Volume, by material and method

D022 TaAl3 (I4/mmm). Calculations give 15.94 Å³/atom with GGA-PBE, 15.68 Å³/atom with HSE06 hybrid DFT, 15.6 Å³/atom with GGA-PBEsol, 15.24 Å³/atom with DFT-LDA and 15.66 Å³/atom with PBE0. Experiment gives 15.75 Å³/atom (293 K, diffraction).

LaGe (Cmcm). Calculations give 26.71 Å³/atom with PET-MAD-S 1.6 (machine-learned potential), 26.57 Å³/atom with r2SCAN+rVV10, 26.94 Å³/atom with r2SCAN meta-GGA, 27.08 Å³/atom with PET-OMat-S (machine-learned potential) and 25.77 Å³/atom with GGA-PBEsol. Experiment gives 26.46 Å³/atom (diffraction).

UO2Br (Cmcm). Calculations give 20.66 Å³/atom with MACE-MPA-0+D3(BJ) (machine-learned potential), 20.04 Å³/atom with HSE06+D3(BJ), 21.32 Å³/atom with optB86b-vdW+U, 22.49 Å³/atom with vdW-DF2 and 20.74 Å³/atom with r2SCAN+rVV10. Measurements give 20.63 Å³/atom (diffraction).

C26H34N4 (P-1). Calculations give 7.85 Å³/atom with r2SCAN+rVV10, 8.056 Å³/atom with HSE06+D3, 7.923 Å³/atom with rVV10 and 7.901 Å³/atom with PET-OMat-S+D3(BJ) (machine-learned potential). Experiment gives 8.30 Å³/atom (173 K, diffraction).